Al16Cu8Ag8GeS31 (Cm) | r2SCANh | volume 19.8 Å^3/atom
Ga4La3Ra (Pmmn) | r2SCAN+rVV10 | volume 30.3 Å^3/atom
MgRb2O2 (Ibam) | HSE06 hybrid DFT | volume 19.2 Å^3/atom
VGaGe (Fdd2) | r2SCAN meta-GGA | volume 14.7 Å^3/atom
Zn11Na2S12 (P-4m2) | r2SCAN meta-GGA | volume 19.5 Å^3/atom
MgLiOF (P4/mmm) | r2SCAN meta-GGA | volume 9.1 Å^3/atom
chalcopyrite ZnGeAs2 | HSE06 hybrid DFT | volume 22.8 Å^3/atom [observed: volume 22.40 Å³/atom (diffraction)]
Zn3CaO4 (Pmn21) | HSE06 hybrid DFT | volume 13.1 Å^3/atom